In the lab, unstrained BeTe (zinc blende, F-43m) shows a smallest direct gap of 4.1 eV (300 K, optical reflection). When BeTe (space group F-43m) (+0.75% uniaxial strain along [001]) is calculated with WC, the calculated lowest direct bandgap is 3.554 eV.
When MgZnO2 (space group Pmmn) is calculated with PET-OMat-S (machine-learned potential), the atomic volume is 10 A^3/atom.
As measured, unstrained Cu2GeSe3 (Cc) has a volume of 21.48 Å³/atom (293 K, diffraction). When orthorhombic Cu2GeSe3 (space group Imm2) (-0.5% biaxial strain in the (010) plane) is calculated with PBEsol, the atomic volume is 21 A^3/atom.
We ran SCAN+rVV10 on hexagonal MgIn<sub>2</sub>P<sub>2</sub> (space group P6<sub>3</sub>/mmc) and found that its atomic volume is 22 A^3/atom.
When tetragonal Mn<sub>2</sub>CuSi (space group P4/mmm) is calculated with PBEsol, the calculated electronic band gap is 0.0 eV.
When hexagonal Ta<sub>2</sub>CSb (space group P6<sub>3</sub>/mmc) is calculated with PBEsol, the bulk modulus B<sub>0</sub> is 195 GPa.
We ran vdW-DF2 on tetragonal Li<sub>2</sub>ZnSiS<sub>4</sub> (space group I-42m) and found that its E<sub>f</sub> is -1.2 eV atom⁻¹.
We ran HSE06 on trigonal Cs<sub>2</sub>BaMnBr<sub>6</sub> (space group P-3m1) and found that its calculated electronic band gap is 4.3 eV.
We ran PET-MAD-S 1.6 (machine-learned potential) on anti-CdI2-type tungsten semicarbide and found that its atomic volume is 12 A^3/atom.
When orthorhombic Ti<sub>3</sub>Ir (space group Cmcm) is calculated with r²SCAN, the density is 8.954 g cm⁻³, the mean NN distance is 2.641 Å, the lattice parameter a is 6.359 Å, the cell parameter along the b axis is 8.893 Å, the unit-cell parameter c is 4.405 Å and the mean distance between the iridium site and the 8 closest atoms is 2.713 Å.
When rhombohedral Sr<sub>3</sub>VPO<sub>8</sub> (space group R3m) is calculated with HISS (remark: without LO-TO splitting), the maximum zone-center phonon frequency (no LO-TO splitting) is 1089 cm^-1.
We ran PBEsol on monoclinic V<sub>2</sub>Au (space group C2/m) (-0.8% strain applied along the [001] axis) (remark: without LO-TO splitting) and found that its maximum zone-center phonon frequency (no LO-TO splitting) is 311 cm^-1.